{"formula": "Fe2PtPd intermetallic", "sg": "Pmmm", "case": "on the lattice of Fe2PtNi", "xc": "r2SCAN meta-GGA", "near-Fermi-level density of states (DOS, window half-width ≈ 0.2 eV) [states/eV per atom]": 0.520, "mean Fermi speed [10⁵ m/s]": 5.456, "spin polarization around the Fermi energy [%]": -45.02, "largest local magnetic moment (spin contribution) [μB]": 3.023}
{"formula": "RuRh intermetallic", "sg": "C2", "case": "-1% biaxial strain in the (010) plane", "xc": "r2SCAN meta-GGA", "near-Fermi-level density of states (DOS, window half-width ≈ 0.2 eV) [states/eV per atom]": 0.894, "E(ε) − E(0) [meV atom⁻¹]": 5.721, "mean biaxial stress (tension positive) [GPa]": -6.637}
{"formula": "IrNiGeSi", "sg": "P4mm", "xc": "DFT (PBEsol)", "near-Fermi-level density of states (DOS, window half-width ≈ 0.2 eV) [states/eV per atom]": 0.393, "mean Fermi speed [10⁵ m/s]": 4.760}
{"formula": "ordered NbAs0.5P0.5", "sg": "Imm2", "xc": "DFT (PBEsol)", "remark": "doubtful", "near-Fermi-level density of states (DOS, window half-width ≈ 0.2 eV) [states/eV per atom]": 0.172}
{"formula": "Ni2Cu intermetallic", "sg": "I4/mmm", "xc": "RPBE", "near-Fermi-level density of states (DOS, window half-width ≈ 0.2 eV) [states/eV per atom]": 1.433, "mean Fermi speed [10⁵ m/s]": 2.208, "spin polarization around the Fermi energy [%]": -72.48, "largest local magnetic moment (spin contribution) [μB]": 0.499}
{"formula": "TiVSi2", "sg": "Pmmm", "case": "+1.2% shear strain between [100] and [010]", "xc": "DFT (PBEsol)", "near-Fermi-level density of states (DOS, window half-width ≈ 0.2 eV) [states/eV per atom]": 0.709, "mean Fermi speed [10⁵ m/s]": 3.788}
{"formula": "RuNiAl4 intermetallic", "sg": "R-3m", "xc": "DFT (PBE)", "near-Fermi-level density of states (DOS, window half-width ≈ 0.2 eV) [states/eV per atom]": 0.548}
{"formula": "ordered Si0.5Sn0.5", "sg": "R3m", "xc": "LAK", "near-Fermi-level density of states (DOS, window half-width ≈ 0.2 eV) [states/eV per atom]": 0.063}
{"formula": "BaCuP", "sg": "P63/mmc", "case": "+0.5% uniaxial strain along [0001]", "xc": "DFT (PBE)", "near-Fermi-level density of states (DOS, window half-width ≈ 0.2 eV) [states/eV per atom]": 0.213}
{"formula": "HfTiGe2", "sg": "Pmma", "case": "+1.5% biaxial strain in the (001) plane", "xc": "DFT (PBE)", "near-Fermi-level density of states (DOS, window half-width ≈ 0.2 eV) [states/eV per atom]": 0.520, "E(ε) − E(0) [meV atom⁻¹]": 5.651, "mean biaxial stress (tension positive) [GPa]": 3.284}
{"formula": "cubic K2OsBr6", "xc": "DFT (PBEsol)", "near-Fermi-level density of states (DOS, window half-width ≈ 0.2 eV) [states/eV per atom]": 0.524, "spin polarization around the Fermi energy [%]": -95.26, "largest local magnetic moment (spin contribution) [μB]": 1.393}
{"formula": "double perovskite Ba2CoMoO6", "xc": "SCAN", "near-Fermi-level density of states (DOS, window half-width ≈ 0.2 eV) [states/eV per atom]": 0.443, "spin polarization around the Fermi energy [%]": -100, "largest local magnetic moment (spin contribution) [μB]": 2.656, "measured": "ordered moment = 2 μB (for Co, 4 K, neutron diffraction)"}